First-principles data

compound	space group	case	method	result	experiment
UPd₂Si₂	I4/mmm	-	DFT-PBE	calculated density 9.90 g/cm^3; formation energy ΔE_cp relative to the most competing phases -43 meV per atom; cohesive energy (E_coh) 5.20 eV atom⁻¹; total density of states (TDOS) at E_F 1.37 per eV per atom	-
NaBr3	C2/m	-	DFT (r2SCAN)	E_f -0.9 eV atom⁻¹	-
K₃VAs₂	Ibam	-	DFT (r2SCAN)	maximum magnetic moment on an individual atom 1.89 μB; saturation magnetisation μ_0M_s 0.12 T; absolute value of the spin polarization at E_F 100 %; magnetic energy difference ΔE = E_other − E_FM (lowest-energy other order) 6.4 meV per magnetic atom	-
Sr₂NbMoO₆	I4/m	-	hybrid DFT (HSE06)	calculated direct band gap 1.58 eV	-
matlockite-type barium chlorofluoride	-	-	DFT-PBE	volume per atom 24 A^3/atom	volume = 23.25 Å³/atom (diffraction)
caesium hexafluoroarsenate (CsAsF₆)	R-3m	-	DFT (r2SCAN)	ε_elec from r2SCAN 2.02	-
Y13Rh4Sb9Te4	R3	-	DFT (r2SCAN)	E_f -1.3 eV atom⁻¹	-
NaRuO₂	C2/m	without spin polarization	DFT (r2SCAN)	calculated E_g 0.0 eV	-
KGd₂CuS₄	Cmcm	-	DFT (r2SCAN)	total magnetic moment per atom 0.0 μB/atom	-
RbV₂OTe₂	P4/mmm	-	r²SCAN+rVV10	maximum magnetic moment on an individual atom 1.65 μB; saturation magnetisation μ_0M_s 0.00 T; absolute value of the spin polarization at E_F 0.0 %; magnetic energy difference ΔE = E_other − E_FM (lowest-energy other order) -192 meV per magnetic atom	-
C₃N₂S₆	P1	-	r²SCAN+D4	calculated density 2.07 g/cm^3; formation energy ΔE_cp relative to the most competing phases 381 meV per atom	-
CsFe₂P₅O₁₆	Pc	-	r²SCAN+U	total magnetic moment per atom 0.0 μB/atom	-
Ge₂SbTe₂	P1	-	vdW-DF3-opt2	E_f 0.0 eV atom⁻¹	-
diboron trioxide (B₂O₃)	I2₁3	-	DFT-PBE	volume per atom 16 A^3/atom	B2O3 (P3121): volume = 9.05 Å³/atom (diffraction)
Mg₂PtO₄	Cmmm	gap: HSE06	the Bethe-Salpeter equation (on r²SCAN's bands, from HSE06's gap)	first optically allowed excitonic transition energy (using the HSE06 bandgap) 3.62 eV	-
Cs₂Co₂O₅	R32	-	r²SCAN+U	maximum magnetic moment on an individual atom 2.79 μB; saturation magnetisation μ_0M_s 0.00 T; magnetic energy difference ΔE = E_other − E_FM (lowest-energy other order) -446.6 meV per magnetic atom	-
Ca2PrPbN	P4/mmm	-	DFT-PBE	volume per atom 25 A^3/atom	-
Pd₂B	Pnnm	-	DFT (r2SCAN)	calculated density 9.75 g/cm^3; formation energy ΔE_cp relative to the most competing phases -32 meV per atom; cohesive energy (E_coh) 5.07 eV atom⁻¹; total density of states (TDOS) at E_F 0.26 per eV per atom	density = 9.93 g/cm³ (orthorhombic, theoretical density)
ordered LuSn₁.₅Ge₀.₅	I4₁md	-	DFT (r2SCAN)	volume per atom 24 A^3/atom	-
TmPtSb	F-43m	-	DFT (r2SCAN)	calculated density 11.69 g/cm^3; formation energy ΔE_cp relative to the most competing phases -210 meV per atom	-
CsSb2F7	C2/c	-	DFT-PBE	volume per atom 20 A^3/atom	volume = 18.57 Å³/atom (diffraction)
AgBi₂VO₆	Cc	-	DFT (r2SCAN)	total magnetic moment per atom 0.0 μB/atom	-
CoRhZn2	Fm-3m	-	DFT-PBEsol	E_f -0.2 eV atom⁻¹	-
Au₃SBr	Pmma	-	r²SCAN+rVV10	calculated density 9.50 g/cm^3; formation energy ΔE_cp relative to the most competing phases 9 meV per atom; cohesive energy (E_coh) 3.27 eV atom⁻¹	-